First-principles data

We ran HISS+SOC on CaYAgSe3 (calcium yttrium silver selenide) (Cmcm) (on the lattice of SrYAgSe3) and found that its calculated band gap is 2.45 eV. When SrPtTeO6 (P312) (-4.5% biaxial strain in the (0001) plane) is calculated with r2SCAN+D3(BJ), the static dielectric constant is 8.2. When Ca2ZrTiN4 (calcium zirconium titanium nitride) (P4mm) is calculated with DFT (PBEsol), the elastic constant C44 is 52.91 GPa. When Sc3Ru3Ge2Si (P-62m) is calculated with DFT (PBEsol), the phonon-limited resistivity at 300 K is 72.5 μΩ cm. We ran DFT (PBEsol) on the Rh-Sn compound RhSn2 (I4/mcm) (+2% biaxial strain in the (110) plane) and found that its lowest optical phonon at the zone centre (negative if imaginary) is 89.79 cm⁻¹. When Ag2LuGaSe4 (silver lutetium gallium selenide) (I-4) is calculated with HSE06 hybrid DFT, the formation energy is -0.88 eV per atom. When Sb2Se2Te (R-3m) (-1% uniaxial strain along [11-20]) is calculated with DFT-LDA, the lowest optical phonon at the zone centre (negative if imaginary) is 59.97 cm⁻¹. We ran DFT-LDA on ordered Ge0.1Sn0.9 (R3m) and found that its calculated band gap is 0.00 eV. When Li4RaSb2 (lithium radium antimonide) (R-3m) (+0.5% biaxial strain in the (0001) plane) is calculated with r2SCAN meta-GGA, the calculated band gap is 0.91 eV. We ran r2SCAN meta-GGA on Zr2CO (R-3m) (at 2 GPa) and found that its resistivity from phonons at 300 K (in the basal plane) is 12.63 μΩ cm, its resistivity from phonons at 300 K (along c) is 41.58 μΩ cm, its electron-phonon coupling constant λ is 0.471 and its electrons' mean free path at 300 K is 7.684 nm. We ran HSE06 hybrid DFT on full-Heusler ZrRu2Sn (+1% biaxial strain in the (001) plane, other dimensions held) and found that its energy relative to the unstrained cell is 5.202 meV/atom and its mean in-plane stress, positive in tension is 4.953 GPa. When Ti2TaRh (P4/mmm) is calculated with PET-OMat-S (machine-learned potential), the volume is 16.2 Å³ per atom. When AgAsO3 (C2/m) is calculated with DFT (PBEsol) (remark: doubtful: the gap is so narrow that the bands may be inverted), the electron effective mass is 0.23 electron masses. When Sn5GeSi3C (Cm) is calculated with DFT (PBEsol), the lowest optical phonon at the zone centre (negative if imaginary) is 49.60 cm⁻¹. When fluorite CdF2 (Fm-3m) is calculated with r2SCAN meta-GGA, the volume is 13.1 Å³ per atom. Experiment gives CdF2 (Fm-3m) a volume of 13.03 Å³/atom (diffraction). We ran MACE-MPA-0 (machine-learned potential) on the Cs-K-In-Pb compound CsKIn2Pb2 (P4mm) (+1.12% shear strain between [100] and [001]) (remark: without LO-TO splitting) and found that its highest zone-center phonon is 103 cm⁻¹. When ZrAgCu (I4mm) is calculated with SevenNet-l3i5 (machine-learned potential), the volume is 17.3 Å³ per atom. We ran r2SCANh on CaZn5Te6 (calcium zinc telluride) (P3m1) and found that its calculated band gap is 2.16 eV. When ordered CdS0.4Se0.6 (R3m) is calculated with HSE06 hybrid DFT, the calculated smallest direct gap is 1.539 eV. When Hg2Zn3S2Te3 (R3m) (-0.5% biaxial strain in the (10-10) plane) is calculated with r2SCAN meta-GGA, the lattice constant a is 4.271 Å, the lattice constant c is 52.09 Å, the density is 6.355 g/cm³, the mean distance to the nearest neighbour is 2.500 Å, the shortest distance from Te to its first shell of neighbours is 2.621 Å and the longest distance from Te to its first shell of neighbours is 2.800 Å. We ran DFT (PBEsol) on face-centered cubic Au (-0.75% uniaxial strain along [111]) and found that its resistivity times mean free path, ρλ (in the basal plane) is 8.290 10⁻¹⁶ Ω m², its resistivity times mean free path, ρλ (along c) is 8.389 10⁻¹⁶ Ω m², its energy relative to the unstrained cell is 0.079 meV/atom and its uniaxial stress, positive in tension is -0.431 GPa. We ran PBEsol+SOC on Hf2CSi (P6_3/mmc) and found that its density of states within about 0.2 eV of the Fermi level is 0.329 states/eV per atom. We ran MN15-L on MgSe2 (magnesium selenide) (R-3m) (+3.6% biaxial strain in the (0001) plane, other dimensions held) and found that its calculated smallest direct gap is 1.311 eV. When Nb2GaC MAX phase (P6_3/mmc) (+2.4% biaxial strain in the (11-20) plane) is calculated with r2SCAN meta-GGA, the strain normal to the (11-20) plane is -1.658 %.